Simulation summary

Formula & Space group & System & Functional & Remark & Result & observed \\
\hline
NaBBr₄ & Cmcm, #63 & - & HSE06@PBE & - & computed energy gap 5.49 eV & - \\
VW₃CN₃ & P3m1, #156 & - & PET-MAD-S 1.6 (machine-learned potential) & without LO-TO splitting & ω_max(Γ) 656 1/cm & - \\
CdZnTe₂ & R3m, #160 & - & SevenNet-l3i5 (machine-learned potential) & - & atomic volume 32.9 Å³/atom & - \\
low clinoenstatite MgSiO₃ & - & +0.8% biaxial strain in the (010) plane & HSEsol & - & computed minimum direct band gap 6.548 eV & unstrained MgSiO3 (enstatite, Pbca): band gap = 8.8 eV (300 K, normal-incidence specular reflectance) \\
In₂SbAs & Ima2, #46 & - & PBE+D3(BJ) & doubtful: it includes the strain energy of another functional's geometry & energy relative to the P4̄m2 ordering 1.767 meV atom⁻¹ & - \\
PtNi₃GeSi₃ & Pm, #6 & +0.8% biaxial strain in the (001) plane & DFT (PBE) & - & atomic volume 13.5 Å³/atom & - \\
Al₂BiAs & P4̄m2, #115 & - & SevenNet-l3i5 (machine-learned potential) & - & elastic stiffness c44 17.99 GPa; Poisson's ratio νH in the Hill approximation 0.349; longitudinal wave speed cL in a polycrystal 3.687 km s⁻¹; aggregate shear-wave velocity VS 1.775 km s⁻¹; Debye temperature from elastic constants 193.5 K & - \\
Sr₂HfTiO₆ & Fm3̄m, #225 & - & DFT (PBEsol) & - & density ρ 6.484 g/cm³; mean nearest-neighbor separation 2.133 angstrom; a-axis lattice constant 7.988 angstrom; average of the 8 shortest interatomic distances from the Sr site 2.825 angstrom & - \\
MoSnS₄ & P2/m, #10 & - & rVV10 & - & B0 42 GPa & - \\
SnSi₂C₃ & P3m1, #156 & - & WC & - & hole effective mass (harmonic mean over directions) 0.482 m0 & - \\
Nb₃Sb & Pm3̄n, #223 & -1% biaxial strain in the (111) plane & DFT (PBEsol) & - & computed energy gap 0.00 eV & unstrained Nb3Sb (Pm-3n): band gap = 0 eV (a metal, no gap) \\
CrRu₃Si₄ & R3, #146 & - & PET-OMat-S (machine-learned potential) & - & B0 192 GPa & - \\
Ba₂ZrTiO₆ & P4/mmm, #123 & +1.5% biaxial strain in the (001) plane, other dimensions held & PET-OMat-S (machine-learned potential) & - & strain-induced change in total energy 7.029 meV atom⁻¹; average in-plane stress (tensile positive) 5.117 GPa & - \\
Sc₂BN₃ & Immm, #71 & - & DFT (PBEsol) & without LO-TO splitting & ω_max(Γ) 708 1/cm & - \\
Sn₂NF & Pmn2₁, #31 & -2% uniaxial strain along [100] & DFT-LDA & - & strain-induced change in total energy 1.795 meV atom⁻¹; applied uniaxial stress (σ > 0 for tension) -1.675 GPa & - \\
β-AlGaO₃ & - & - & DFT-LDA & doubtful: it includes the strain energy of another functional's geometry & ΔEf -2.71 eV per atom & - \\
ErFe₄Co₅Ge₄ & I4/mcm, #140 & - & DFT (PBE) & - & atomic volume 13.0 Å³/atom & - \\
Ca₂TiSnO₆ & Pmm2, #25 & - & DFT (PBEsol) & doubtful: it includes the strain energy of another functional's geometry & ΔEf -2.67 eV per atom & - \\
PdNiSi₂ & P2₁/m, #11 & -1% biaxial strain in the (001) plane & DFT (PBE) & - & a-axis lattice constant 5.364 angstrom; length of lattice vector b 3.378 angstrom; c 5.984 angstrom; density ρ 6.777 g/cm³; mean nearest-neighbor separation 2.347 angstrom; d_min(Pd–first shell) 2.450 angstrom & - \\
Ta₂NbVO₁₀ & Pm, #6 & - & PET-OMat-S (machine-learned potential) & - & minimum optical phonon frequency ω_min at the Γ point (imaginary modes negative) -78.54 1/cm & - \\
Ca2N & R-3m & - & r2SCAN+D3(BJ) & - & atomic volume 23.6 Å³/atom & volume = 24.02 Å³/atom (298 K, diffraction) \\
K2NaAlF6 & Fm-3m & +2% biaxial strain in the (111) plane, other dimensions held & r2SCAN meta-GGA & - & conduction-band effective mass 0.54 m0 & - \\
Co₃NiSi₄ & R3, #146 & -0.75% biaxial strain in the (0001) plane & GFN1-xTB (tight binding) & - & strain-induced change in total energy 0.898 meV atom⁻¹; average in-plane stress (tensile positive) -1.727 GPa & - \\
Ta₃Ti₂C₅ & C2/m, #12 & -1.5% uniaxial strain along [010] & AM05 & - & average DOS within approximately ±0.2 eV of the Fermi level 0.305 states/eV per atom & - \\